Calculated properties

formula; space group; system; theory; remark; result; experimental value
Mo2SeTe3; P3m1; -1% uniaxial deformation along [0001]; rVV10; without LO-TO splitting; ω_max(Γ) 296 cm-1; -
RuAl5Cu; P-6m2; -; GGA-PBE; doubtful: the k-mesh, or the interpolation on it, may be too coarse; "lattice constant a 2.881 Å; lattice parameter c 29.63 Å; ρ 4.671 g/cm³; mean NN distance 2.635 Å"; -
ZrSSe; P3m1; -; PBE0@PBE; -; theoretical lowest direct band-gap energy E_dir 2.929 eV; -
Sn3GeO8; C2/m; +1.5% biaxial strain in the (010) plane; rigid-ion Morse (force field); -; volume 11.5 A^3/atom; -
HfZr2N3; P-3m1; -; PET-OMat-S (machine-learned potential); -; ΔEf -1.82 eV atom⁻¹; -
Au2Ga2S3Te; -; 2D sheet; GGA-PBE; -; "mean NN distance 2.396 Å; thickness d from the bottommost to the topmost atom 6.065 Å; lattice constant a 3.836 Å; unit-cell parameter b 13.57 Å; mean distance between the gold site and the 4 closest atoms 2.613 Å"; -
Ru2B3; P63/mmc; -1% biaxial strain parallel to (0001); PET-MAD-S 1.6 (machine-learned potential); -; volume 9.2 A^3/atom; unstrained Ru2B3 (P63/mmc): volume 9.36 Å³/atom (diffraction)
LaBiAl2O6; P4/mmm; -; r²SCAN; doubtful; hole effective mass (harmonic mean over directions) 1.227 mₑ; -
ZrN; P63/mmc; -; AM05; doubtful; average Fermi velocity 4.795 10⁵ m/s; -
tetragonal zirconium dioxide; -; +1% uniaxial deformation along [001]; GGA-PBEsol; doubtful; hole effective mass (harmonic mean over directions) 1.221 mₑ; -
SnGe7S2Se6; Pm; -; rev-vdW-DF2; -; hole effective mass (harmonic mean over directions) 0.502 mₑ; -
columbite titanium dioxide; -; +2% uniaxial deformation along [010]; GGA-PBEsol; -; volume 10.2 A^3/atom; unstrained TiO2 (P42/mnm): volume 10.39 Å³/atom (diffraction)
In3AlN4; Pm; with the lattice vectors of In3GaN4; LDA; -; theoretical lowest direct band-gap energy E_dir 0.390 eV; -
Fe2PtPd3Ni2; Amm2; +2.4% uniaxial strain along [010]; GGA-PBEsol; -; volume 13.1 A^3/atom; -
NbW3Se8; -; 2D sheet, with the lattice vectors of NbW3S8; GGA-PBEsol; -; WF 5.29 eV; -
Ga3AlAs3Sb; P3m1; (10-10) plane strained biaxially by +2.4%, remaining dimensions unchanged; PET-OMat-S (machine-learned potential); -; "E(ε) − E(0) 11.69 meV atom⁻¹; mean in-plane stress σ∥ (positive = tensile) 2.905 GPa"; -
Ba2SrZr3O9; Amm2; -; GGA-PBE; -; electron effective mass m* 0.53 mₑ; -
TaNbC; P3m1; +1.5% uniaxial deformation along [0001]; GGA-PBE; -; "average DOS within approximately ±0.4 eV of the Fermi level 0.365 states/eV per atom; E(ε) − E(0) 3.783 meV atom⁻¹; uniaxial stress (tension positive) 5.822 GPa"; -
Cd3CSe; Pmmm; -; MACE-MPA-0 (machine-learned potential); doubtful: it relaxed to a cell whose proportions differ from the given one's by over 8%; minimum optical phonon frequency ω_min at the Γ point (imaginary modes negative) -47.18 cm-1; -
Bi2InSbTe6; R3m; (0001) plane strained biaxially by +2.4%, remaining dimensions unchanged; PBE+D3(BJ); doubtful: the gap is so narrow that the bands may be crossed or inverted; theoretical bandgap 0.11 eV; -
PdNi3Si4; Pm; +3.6% uniaxial deformation along [001]; r²SCAN; -; "average DOS within approximately ±0.2 eV of the Fermi level 0.306 states/eV per atom; E(ε) − E(0) 7.595 meV atom⁻¹; uniaxial stress (tension positive) 5.131 GPa"; -
Cd2ZnS2Se; I-4m2; (001) plane strained biaxially by +1%, remaining dimensions unchanged; PBE0@PBE; -; theoretical lowest direct band-gap energy E_dir 2.671 eV; -
PbZnI4; P3m1; -2.4% biaxial strain parallel to (0001); CHGNet 0.3.0+D3(BJ) (machine-learned potential); -; "E(ε) − E(0) 4.060 meV atom⁻¹; mean in-plane stress σ∥ (positive = tensile) -0.768 GPa"; -
chalcostibite-type copper antimony diselenide; -; -1% biaxial strain parallel to (010); PW91; -; volume 24.3 A^3/atom; -
LaScBr4Cl2; Pm; +1.5% uniaxial deformation along [001]; PW91; doubtful; hole effective mass (harmonic mean over directions) 2.763 mₑ; -
BiOI; -; sheet, +2% uniaxial strain along a shortest lattice vector; RPBE; -; electron affinity (EA) 4.48 eV; -
PtInSn; P4/mmm; -; GGA-PBEsol; -; "ρ 10.80 g/cm³; mean NN distance 2.756 Å; lattice constant a 4.538 Å; lattice parameter c 12.80 Å"; -
ThSbTe; P4/nmm; -; r2SCAN+SOC; -; ΔEf -1.21 eV atom⁻¹; -
GaAl2N3; P-3m1; -; HSE06@PBE; -; theoretical bandgap 4.18 eV; GaAl2N3 (alloy, P63mc): band gap 4.87 eV (film, optical transmittance and reflectance)
α-cristobalite SiO2; P41212; +2% biaxial strain in the (100) plane, other dimensions held; GGA-PBEsol; -; "E(ε) − E(0) 0.802 meV atom⁻¹; mean in-plane stress σ∥ (positive = tensile) 0.737 GPa"; -
germanium selenide; -; 2D sheet; GGA-PBE; -; minimum optical phonon frequency ω_min at the Γ point (imaginary modes negative) 73.59 cm-1; -
MnNiTi2O6; R3; shear strain of +2.25% between the [11-20] and [0001] directions; PET-OMat-S (machine-learned potential); -; "E(ε) − E(0) 1.109 meV atom⁻¹; shear stress 1.441 GPa"; -